Computed values

TiSnF$_8$, sheet by HSEsol → computed energy gap 6.0 eV
Au$_2$AgSn in P$\bar{6}$m2 by DFT-PBE → computed energy gap 0.0 eV
SiSe$_2$ (silicon(IV) selenide) in P3$_1$21 by DFT-PBEsol → computed energy gap 1.4 eV; vs observed: SiSe2 (phase not stated): band gap 2.4 eV
AgLaF4 in P-6m2 by PBE+rVV10L → computed energy gap 2.5 eV
fcc cobalt metal by DFT (LDA) → computed energy gap 0.0 eV; vs observed: band gap 0 eV (A1, metallic, no gap)
tetragonal perovskite barium metatitanate, uniaxial strain ε = +0.5% along [100] by DFT-HSE06 → computed energy gap 3.3 eV; vs observed: unstrained BaTiO3 (perovskite, P4mm): band gap 3.3 eV (approximate)
Hf$_2$TiC$_3$ in Immm, at the lattice parameters of Hf$_2$ZrC$_3$ by DFT-PBEsol → computed energy gap 0.0 eV
W$_2$Ru$_3$ in Fmmm, at the lattice parameters of W$_2$Mo$_3$ by DFT-r2SCAN → computed energy gap 0.0 eV
CdCuO$_2$ in R3m by DFT (LDA) → computed energy gap 0.0 eV
HfSiC2 in P3m1, -0.5% biaxial strain in the (11-20) plane by optB88-vdW → computed energy gap 0.9 eV
Lu2O2S in P-3m1 by GW (G0W0@PBE) (remark: doubtful) → computed energy gap 4.0 eV; vs observed: optical gap 4.48 eV (at an unstated temperature, by diffuse reflectance, on a powder)
Ag2GaAlS4 in I-4, +1.6% biaxial strain in the (001) plane by r²SCANh+D4 → computed energy gap 2.6 eV
SnBiSbS$_4$ in I$\bar{4}$m2, at 3 GPa by DFT-HSE06 → computed energy gap 0.0 eV
ordered In$_{0.75}$Ga$_{0.25}$Se$_{0.75}$S$_{0.25}$ in P3m1, +1.5% biaxial strain in (0001), no Poisson relaxation by HSE06@PBE → computed energy gap 0.9 eV
CdAl$_2$SnO$_6$ in P$\bar{3}$m1, (0001)-plane biaxial strain: -0.75% by PBE0 → computed energy gap 1.2 eV
ordered W$_{0.5}$Mo$_{0.5}$Se$_2$ in P$\bar{3}$m1 by vdW-DF-C09 → computed energy gap 0.8 eV; vs observed: W0.5Mo0.5Se2 (monolayer, P63/mmc): optical gap 1.57 eV (monolayer, 300 K, photoluminescence)